First-principles data

* LuPd₃ (space group Pm-3m), nickel incorporated on the palladium sublattice, 1 in every 24 substituted: PBEsol cell length a 4.008 Å, average of the 12 shortest interatomic distances from the doping site 2.805 Å, ΔV_atom/V_atom -0.682 %
* CoCuAl (space group F-43m): PBEsol cell length a 5.465 Å, crystal density 6.082 g/cm^3, ⟨d_NN⟩ 2.366 Å, shortest interatomic distance 2.366 Å
* TaW₃S₄Se₄ (space group P3m1), niobium incorporated on the tungsten sublattice (site 3 of 3), 1 in every 9 substituted: PBE+D3(BJ) cell length a 3.266 Å, cell length c 24.66 Å, average of the 6 shortest interatomic distances from the doping site 2.513 Å, ΔV_atom/V_atom 0.502 %
* β-diplatinum silicide: r2SCAN cell length a 6.475 Å, cell length c 3.611 Å, crystal density 15.89 g/cm^3, ⟨d_NN⟩ 2.410 Å, shortest interatomic distance 2.364 Å [lab value: a = 6.44, c = 3.573 Å (Fe2P type), density 16.271 g/cm³ (β, Fe2P type, X-ray density)]
* Pd2Ga9Pb (space group P4/m), far pair: PBEsol cell length a 6.490 Å, cell length c 10.43 Å, shortest Pb–Pb distance 5.214 Å
* Pb3S2Se (space group P2/m), Sb substituting for Se, 1 in 4: PBEsol cell length a 7.328 Å, lattice parameter b 4.201 Å, cell length c 10.41 Å, average of the 6 shortest interatomic distances from the doping site 3.037 Å, ΔV_atom/V_atom 0.360 %
* LaCu2Sn2 (space group P4/nmm): r2SCAN cell length a 4.493 Å, cell length c 10.64 Å [lab value: a = 4.464, c = 10.509 Å (diffraction)]
* Ba₂ZrTiO₆ (space group P4mm), nitrogen incorporated on the oxygen sublattice (next to 2 Zr), 1 in every 24 substituted: PBE cell length a 5.799 Å, cell length c 4.278 Å, average of the 2 shortest interatomic distances from the doping site 2.161 Å, ΔV_atom/V_atom 0.720 %
* silicon carbide (SiC) (space group P-6m2): rev-vdW-DF2 cell length a 3.097 Å, cell length c 6.645 Å, crystal density 2.412 g/cm^3, ⟨d_NN⟩ 1.788 Å, average layer-to-layer distance 3.323 Å [lab value: SiC (α, P63mc): density 3.2 g/cm³ (ceramic, sintered)]
* platinum (Pt) (space group Fm-3m), zinc on a lattice site, 1 in every 27 substituted: r2SCAN cell length a 3.938 Å, average of the 12 shortest interatomic distances from the doping site 2.752 Å, ΔV_atom/V_atom -0.460 %
* GaAlPSb (space group I2₁2₁2₁), tin incorporated on the gallium sublattice, 1 in every 8 substituted: PBE cell length a 5.911 Å, lattice parameter b 5.906 Å, cell length c 11.75 Å, average of the 4 shortest interatomic distances from the doping site 2.729 Å, ΔV_atom/V_atom 1.883 %
* hafnium nitride (HfN) (space group P6₃/mmc), at a (0001) biaxial strain of -3%: PBE cell length a 3.056 Å, cell length c 5.524 Å
* ordered MoS₁.₅Se₀.₅ (space group P3m1), phosphorus incorporated on the sulfur sublattice (site 1 of 3), dopant: P, 16.7%: PBE+D3(BJ) cell length a 3.181 Å, cell length c 12.01 Å, average of the 3 shortest interatomic distances from the doping site 2.441 Å, ΔV_atom/V_atom -1.686 %
* sodium iron arsenide (NaFeAs) (space group P4/nmm): PBEsol cell length a 3.867 Å, cell length c 6.847 Å, crystal density 4.987 g/cm^3, ⟨d_NN⟩ 2.526 Å, shortest interatomic distance 2.313 Å [lab value: a = 3.949, c = 7.04 Å (anti-PbFCl structure, Na-deficient)]
* Zn3S2Se (space group P3m1), Cl substituting for S (site 2 of 2), 1 in 8: PBEsol cell length a 3.890 Å, cell length c 9.511 Å, average of the 4 shortest interatomic distances from the doping site 2.536 Å, ΔV_atom/V_atom 2.834 %
* SrCaAsI (space group Pmm2), Ag substituting for Ca, under +1% of biaxial strain in the (001) plane (on the ordered crystal's own axes), 12.5% Ag: PBEsol cell length a 4.880 Å, lattice parameter b 4.957 Å, cell length c 7.116 Å, average of the 2 shortest interatomic distances from the doping site 2.447 Å, ΔV_atom/V_atom -0.779 %